{"formula": "In2Ni9La", "sg": "P4/mbm", "xc": "SevenNet-0 (machine-learned potential)", "mean atomic volume [Å3/atom]": 14.0}
{"formula": "Zn5MnHf6", "sg": "Immm", "xc": "r2SCAN+rVV10", "mean atomic volume [Å3/atom]": 17.1}
{"formula": "YBaNO", "sg": "Pca2_1", "xc": "hybrid DFT (HSE06)", "mean atomic volume [Å3/atom]": 20.9}
{"formula": "NiCo2Fe", "sg": "R3m", "xc": "EAM (force field)", "mean atomic volume [Å3/atom]": 11.2}
{"formula": "LN-type zinc metatitanate", "xc": "PET-MAD-S 1.6 (machine-learned potential)", "mean atomic volume [Å3/atom]": 10.3}
{"formula": "Ta4Li3CsS12", "sg": "Im-3", "xc": "DFT-PBEsol", "mean atomic volume [Å3/atom]": 19.4}
{"formula": "Pb3Sn2SeTe4", "sg": "Imm2", "xc": "DFT-PBEsol", "mean atomic volume [Å3/atom]": 31.5}
{"formula": "Al3Mo2V2", "sg": "R-3m", "xc": "r2SCAN-L", "mean atomic volume [Å3/atom]": 14.5}
{"formula": "Co2CuRu2", "sg": "Cm", "xc": "DFT-PBEsol", "mean atomic volume [Å3/atom]": 11.9}
{"formula": "SnAsSe3", "sg": "R3m", "xc": "r2SCAN+D3(BJ)", "mean atomic volume [Å3/atom]": 24.3}
{"formula": "Pd7Pb8", "sg": "P2/m", "xc": "DFT (r2SCAN)", "mean atomic volume [Å3/atom]": 22.2}
{"formula": "GaCo8", "sg": "I4/mmm", "xc": "DFT (r2SCAN)", "mean atomic volume [Å3/atom]": 11.1}
{"formula": "Bi4O4TeS", "sg": "Cmmm", "xc": "MACE-MPA-0 (machine-learned potential)", "mean atomic volume [Å3/atom]": 19.2}
{"formula": "Zn6NiFe3V2", "sg": "I4mm", "xc": "DFT (r2SCAN)", "remark": "doubtful", "mean atomic volume [Å3/atom]": 12.9}
{"formula": "Pd3Nb", "sg": "P6_3/mmc", "xc": "vdW-DF3-opt2", "mean atomic volume [Å3/atom]": 15.3, "measured": "Pd3Nb (I4/mmm): volume 14.90 Å³/atom (diffraction)"}
{"formula": "Co3Mo2Nb2", "sg": "P3m1", "xc": "SOGGA", "mean atomic volume [Å3/atom]": 13.4}